First-principles data

tantalum lead carbide (Ta2PbC) (P63/mmc, no. 194) by DFT (r2SCAN) => bulk elastic modulus 150 GPa
lithium nickel oxide (LiNi4O5) (C2/m, no. 12) by DFT (r2SCAN) => bulk elastic modulus 187 GPa
AgHgZnInSeS3 (P1, no. 1) by DFT (r2SCAN) => bulk elastic modulus 61 GPa
cubic Laves phase YCo2 (Fd-3m), no spin by DFT (r2SCAN) => bulk elastic modulus 145 GPa
BaCa4Ge2N6 (C2/m, no. 12) by DFT (r2SCAN) => bulk elastic modulus 87 GPa
Cu21OTe16 (Pm, no. 6) by DFT (r2SCAN) => bulk elastic modulus 47 GPa
TiGeAs (P4/nmm) by DFT (r2SCAN) => bulk elastic modulus 122 GPa
ordered K0.5Na0.5Cl (R-3m, no. 166) by r2SCAN+rVV10 => bulk elastic modulus 25 GPa
Fe-Co-Ni compound FeCo2Ni (Fm-3m, no. 225) by DFT (r2SCAN) => bulk elastic modulus 203 GPa
Hf3Ti2NbN6 (C2/m) by DFT (r2SCAN) => bulk elastic modulus 281 GPa
cesium magnesium telluride (Cs2MgTe2) (Cmc21, no. 36) by r2SCAN+rVV10 => bulk elastic modulus 19 GPa
lanthanum stannate pyrochlore by DFT (r2SCAN) => bulk elastic modulus 173 GPa [expt.: bulk modulus = 188.9 GPa (powder, ultrasonic resonance)]
lithium yttrium zinc arsenide (LiY3ZnAs4) (R3m, no. 160) by r2SCAN+rVV10 => bulk elastic modulus 77 GPa
MgS (F-43m) by r2SCAN+rVV10 => bulk elastic modulus 61 GPa [expt.: MgS (Fm-3m): bulk modulus = 78.9 GPa]
KBaYWO6 (F-43m, no. 216) by DFT (r2SCAN) => bulk elastic modulus 147 GPa
AgMn4O8 (P2/m) by DFT (r2SCAN) => bulk elastic modulus 138 GPa
ScZrAl6 (Fm-3m) by DFT (r2SCAN) => bulk elastic modulus 102 GPa
ordered Mg0.5Zn1.5NI (Pbca, no. 61) by r2SCAN+rVV10 => bulk elastic modulus 51 GPa
Ca-Cu-Ag compound CaCuAg5 (I-4m2, no. 119) by DFT (PBEsol) => bulk elastic modulus 93 GPa
Ca2Tm3As3TeS (Cm, no. 8) by DFT (r2SCAN) => bulk elastic modulus 67 GPa
Dy2ScAlTeSe5 (Cm, no. 8) by r2SCAN+D4 => bulk elastic modulus 68 GPa
Ge2Te3 (R-3, no. 148) by r2SCAN+rVV10 => bulk elastic modulus 14 GPa
CaAlSi4 (R-3m) by DFT (r2SCAN) => bulk elastic modulus 72 GPa
thorium disulfide (ThS2) (P63/mmc, no. 194) by r2SCAN+D4 => bulk elastic modulus 31 GPa [expt.: ThS2 (Pnma): bulk modulus = 195 GPa]
Li-Hf-Rh-Sn compound LiHfRhSn (F-43m, no. 216) by r2SCAN+rVV10 => bulk elastic modulus 145 GPa
Li2RuSi3 (P63/mmc) by DFT (r2SCAN) => bulk elastic modulus 109 GPa
Lu-Co compound Lu5Co3 (P4/ncc, no. 130) by DFT (r2SCAN) => bulk elastic modulus 60 GPa
KLaCd2Te2S2 (P-3m1, no. 164) by r2SCAN+rVV10 => bulk elastic modulus 39 GPa
cubic perovskite SrNbO3 (Pm-3m, no. 221) by DFT (r2SCAN) => bulk elastic modulus 190 GPa
barium palladium oxide (BaPd2O4) (I41/a, no. 88) by DFT (r2SCAN) => bulk elastic modulus 98 GPa
Li-Co-Pd-Be compound LiCoPd2Be14 (P3m1, no. 156) by DFT (r2SCAN) => bulk elastic modulus 141 GPa
yttrium cobalt germanide (YCo2Ge) (Pnma, no. 62) by DFT (r2SCAN) => bulk elastic modulus 110 GPa